compound & symmetry & theory & computed VBM–CBM gap [eV] & measured \\
\hline
Ga1 O4 P1 & #82 & DFT-HSE06 & 6.76 & Ga1 O4 P1 (P3121): band gap = 7.1 eV \\